r2SCAN gives Fe2TlS2 (space group I4/mmm) a density of states within about 0.2 eV of the Fermi level of 0.316 states/eV per atom.
PBEsol predicts that NbV (space group Pmm2) has a density of states within about 0.2 eV of the Fermi level of 1.608 states/eV per atom, a shear modulus (Hill average) of 24.21 GPa, a Young's modulus (Hill average) of 69.57 GPa, a Poisson's ratio (Hill average) of 0.437, a longitudinal speed of sound in a polycrystal of 5.267 km/s and a transverse speed of sound in a polycrystal of 1.761 km/s. Experimentally, NbV (alloy, Im-3m) has a shear modulus of 39.7 GPa (Hill average of constants from in-situ neutron diffraction), a Young's modulus of 109.7 GPa (Hill average of constants from in-situ neutron diffraction) and a Poisson's ratio of 0.381 (Hill average of constants from in-situ neutron diffraction).
TPSS predicts that Ag3Au3Sn2 (space group R3m) has a density of states within about 0.2 eV of the Fermi level of 0.235 states/eV per atom.
LDA predicts that PbCuLiK₂O₄ (space group Cm) has a density of states within about 0.2 eV of the Fermi level of 0.321 states/eV per atom.
PBEsol gives Cr2Ni3 (space group I4/mmm) (on the lattice of Cr2Rh3) a density of states within about 0.2 eV of the Fermi level of 1.506 states/eV per atom.
PBEsol predicts that MoPt₂TeSe₅ (space group Cm) has a density of states within about 0.2 eV of the Fermi level of 0.356 states/eV per atom, a shear modulus (Hill average) of 24.56 GPa, a Young's modulus (Hill average) of 62.40 GPa, a Poisson's ratio (Hill average) of 0.271, a longitudinal speed of sound in a polycrystal of 2.978 km/s and a transverse speed of sound in a polycrystal of 1.671 km/s.
r2SCAN predicts that CsCl-type AlIr (+1.5% isotropic strain within the (111) plane) (remark: doubtful) has a density of states within about 0.2 eV of the Fermi level of 0.277 states/eV per atom and a mean Fermi velocity of 4.393 10⁵ m/s.
PBEsol predicts that MnTa3B4 (space group Pmm2) (on the lattice of TiTa3B4) has a density of states within about 0.2 eV of the Fermi level of 0.338 states/eV per atom, a spin polarisation near the Fermi level of 21.48 % and a largest spin moment on one atom of 2.151 μB.
r2SCAN predicts that Al₂In₂PSb₃ (space group P4mm) (at the lattice parameters of In₂Ga₂PSb₃) has a density of states within about 0.2 eV of the Fermi level of 0.443 states/eV per atom.
PBEsol predicts that InZr₂Ge (space group P4/mmm) has a density of states within about 0.2 eV of the Fermi level of 0.411 states/eV per atom and a mean Fermi velocity of 5.567 10⁵ m/s.
HSE06 gives LaNi (space group Cmcm) (+1% biaxial strain in the (001) plane) a density of states within about 0.2 eV of the Fermi level of 0.685 states/eV per atom and a mean Fermi velocity of 4.421 10⁵ m/s.
LDA gives AlCoSr₂ (space group R3m) (at the lattice parameters of Sr₂PdAl) a density of states within about 0.2 eV of the Fermi level of 0.955 states/eV per atom and a mean Fermi velocity of 3.062 10⁵ m/s.
r2SCAN gives SnZn4Se5 (space group I4/mmm) a density of states within about 0.2 eV of the Fermi level of 0.178 states/eV per atom.
HSE06 gives SnPt (space group Pm3̄m) a density of states within about 0.2 eV of the Fermi level of 0.377 states/eV per atom, a mean Fermi velocity of 10.00 10⁵ m/s and an energy relative to the P63/mmc structure of 394.6 meV/atom.
r2SCAN predicts that RuLaSi₂ (space group Cmcm) has a density of states within about 0.2 eV of the Fermi level of 0.412 states/eV per atom, a shear modulus (Hill average) of 72.52 GPa, a Young's modulus (Hill average) of 180.4 GPa, a Poisson's ratio (Hill average) of 0.244, a longitudinal speed of sound in a polycrystal of 5.780 km/s and a transverse speed of sound in a polycrystal of 3.365 km/s.
LDA predicts that CsAuF4 (space group P4/mmm) has a density of states within about 0.2 eV of the Fermi level of 0.157 states/eV per atom.
HSE06 gives CdNiCe (space group P6̄2m) a density of states within about 0.2 eV of the Fermi level of 0.826 states/eV per atom.
HSE12s predicts that MgTiCdGa (space group Pmmm) has a density of states within about 0.2 eV of the Fermi level of 0.324 states/eV per atom and a mean Fermi velocity of 6.440 10⁵ m/s.
rMS-RPBEl gives PbHgSe2 (space group Amm2) (at 4 GPa) a density of states within about 0.2 eV of the Fermi level of 0.291 states/eV per atom and a mean Fermi velocity of 4.882 10⁵ m/s.
HSE06 gives LaAgAuGa2 (space group P4/nmm) (on the lattice of LaRhAuGa2) a density of states within about 0.2 eV of the Fermi level of 0.495 states/eV per atom.
r2SCAN predicts that Ni₃PtCo₄ (space group C2/m) has a density of states within about 0.2 eV of the Fermi level of 1.052 states/eV per atom, a spin polarisation near the Fermi level of -71.74 % and a largest spin moment on one atom of 1.964 μB.
r2SCAN+SOC gives 2H-NbSe₂ (+1.5% [11̄00] uniaxial strain) a density of states within about 0.2 eV of the Fermi level of 0.926 states/eV per atom.
HSE06 gives Ir3Fe3Cu2 (space group Cmmm) (-3.6% biaxial strain in the (001) plane) a density of states within about 0.2 eV of the Fermi level of 0.364 states/eV per atom, a spin polarisation near the Fermi level of -19.96 % and a largest spin moment on one atom of 3.514 μB.
OFR2 gives NpP (space group Fm3̄m) a density of states within about 0.2 eV of the Fermi level of 2.020 states/eV per atom, a mean Fermi velocity of 1.115 10⁵ m/s, a spin polarisation near the Fermi level of 83.21 % and a largest spin moment on one atom of 3.516 μB. Experiment gives it an ordered moment of 2.2 μB (for Np).